First-principles data

Zn2GeSe4 in I-42m
functional: LDA
ΔH$_{f}$: -0.48 eV/atom

LiAu in P4/nmm, 4 + 4 superlattice
functional: SCAN
cell volume per atom: 17.6 Å^3/atom

Hf$_{2}$V$_{3}$Co in R-3m, uniaxial strain ∥ [11-20]: -2%
functional: PBEsol
N(E) within ~0.2 eV of E$_{F}$: 0.836 states/eV per atom
elastic strain energy: 2.913 meV/atom
uniaxial stress σ (positive in tension): -2.937 GPa

Si$_{7}$C in Pmm2, uniaxial strain ∥ [010]: +1.2%
functional: mBEEF
elastic strain energy: 1.627 meV/atom
uniaxial stress σ (positive in tension): 2.560 GPa

Hf$_{4}$GaGe in I422
functional: r²SCAN
a-axis length: 6.653 angstrom
c-axis length: 5.257 angstrom
D$_{calc}$: 12.22 g/cm3
avg. NN distance r$_{NN}$: 2.770 angstrom
mean bond length at the Ge site for 10-fold coordination: 2.798 angstrom

ordered In$_{2}$Si$_{1.5}$Ge$_{0.5}$O$_{7}$ in Pm
functional: PBEsol
ΔH$_{f}$: -2.07 eV/atom

FeNiCu2 in P4mm
functional: TM
total magnetic moment per atom: 0.81 μB per atom

B2 NiMn in Pm-3m, uniaxial strain ∥ [110]: +1.6%
functional: HSEsol
cell volume per atom: 12.6 Å^3/atom
measured: unstrained NiMn (Pm-3m): volume = 13.23 Å³/atom (diffraction)

Pt$_{4}$AgTi$_{4}$Cu in Pmm2
functional: HSE06
N(E) within ~0.4 eV of E$_{F}$: 0.645 states/eV per atom

Fe$_{2}$Pd in Fd-3m
functional: HSE06
remark: doubtful
cell volume per atom: 13.4 Å^3/atom

beta-BaZrF$_{6}$
functional: HSE06
a-axis length: 7.670 angstrom
unit cell dimension b: 11.38 angstrom
c-axis length: 5.552 angstrom
D$_{calc}$: 4.694 g/cm3
avg. NN distance r$_{NN}$: 2.155 angstrom
minimum distance from Zr to its nearest neighbors: 2.029 angstrom
measured: a = 7.681, b = 11.357, c = 5.511 Å (293 K, X-ray diffraction, on the paper's own axes)

Ca$_{4}$La$_{3}$YZn$_{4}$ in Cm
functional: PBEsol
remark: doubtful: it relaxed to a cell whose proportions differ from the given one's by over 8%
N(E) within ~0.4 eV of E$_{F}$: 0.974 states/eV per atom
G$_{VRH}$: 21.86 GPa
polycrystalline Young's modulus (Hill): 53.80 GPa
maximum phonon frequency at Γ (simulation cell): 194.9 cm-1
E$_{mix}$ (ref. CaLaZn and CaYZn, both I4mm): 5.236 meV/atom
ν$_{H}$: 0.231

Cs$_{3}$BO$_{3}$ in P6$_{3}$/m
functional: MACE-MPA-0+D3(BJ) (machine-learned potential)
cell volume per atom: 29.0 Å^3/atom

SrO in P42/mnm, on the lattice of BaO
functional: B3LYP
calculated minimum direct band gap: 3.722 eV
measured: unstrained SrO (NaCl type, Fm-3m): smallest direct gap = 5.79 eV (single crystal, 2 K, direct gap at X point)

YScAs$_{2}$ in R-3m
functional: PBEsol
single-crystal elastic constant C33: 141.2 GPa
single-crystal elastic constant C44: 72.12 GPa
ν$_{H}$: 0.238
speed of sound (longitudinal, polycrystalline): 5.466 km s⁻¹
v$_{t}$ (polycrystal): 3.204 km s⁻¹
Debye temperature (elastic): 378.8 K

Mn3Pt2 in P4/mmm, -2% uniaxial strain along [100]
functional: r²SCAN
remark: not the ground state; doubtful
cell volume per atom: 15.0 Å^3/atom

ordered Cd$_{0.5}$Mg$_{0.5}$S$_{0.25}$Se$_{0.75}$ in P3m1
functional: PBEsol
bulk modulus K: 52 GPa

InAl3P2SbAs in Amm2, at 3 GPa
functional: HISS+SOC
calculated minimum direct band gap: 0.937 eV

Ca$_{2}$LaAlN in P4/mmm
functional: rev-vdW-DF2
cell volume per atom: 24.6 Å^3/atom

MnNi$_{3}$ in R-3m
functional: PBEsol+SOC
total magnetic moment per atom: 1.19 μB per atom
measured: MnNi3 (phase not stated): saturation moment per atom = 1.02 μB

ordered CuGaS$_{0.5}$Te$_{1.5}$ in C2
functional: r2SCANh
calculated VBM–CBM gap: 1.42 eV

CdGaSbS in R3m
functional: PBEsol
bulk modulus K: 55 GPa

ZrCoZn in Cmcm
functional: PBEsol
remark: without LO-TO splitting
highest-frequency Γ mode without LO–TO splitting: 261 cm-1

CaAg$_{2}$In in Fm-3m
functional: LDA
cell volume per atom: 19.8 Å^3/atom

Al$_{3}$PSb$_{2}$ in P3m1, uniaxial strain ∥ [0001]: +0.8%
functional: HSE06
calculated minimum direct band gap: 0.907 eV

LaAgOSe in P4/nmm, +1% uniaxial strain along [001]
functional: r²SCAN
cell volume per atom: 20.2 Å^3/atom

AgHg2InSe4 in Cm
functional: HISS+SOC
electron effective mass: 0.07 m0

La$_{3}$As$_{2}$Bi in P-3m1
functional: PBEsol
lowest optical phonon frequency at Γ (imaginary shown as negative): 70.54 cm-1

Al$_{2}$Te$_{3}$ in Cc, at p = 1 GPa
functional: PBEsol
lowest optical phonon frequency at Γ (imaginary shown as negative): 40.97 cm-1
⟨ε$_{∞}$⟩: 9.122
n$_{avg}$ (long-wavelength limit, mean over directions): 3.020

MoPt$_{3}$ in Pmmn
functional: optPBE-vdW
ΔH$_{f}$: -0.29 eV/atom

Ga$_{5}$N$_{3}$P$_{2}$ in R-3m
functional: r²SCAN
lowest optical phonon frequency at Γ (imaginary shown as negative): -42.16 cm-1

LaHfAs2 in R-3m
functional: MACE-MPA-0 (machine-learned potential)
bulk modulus K: 90 GPa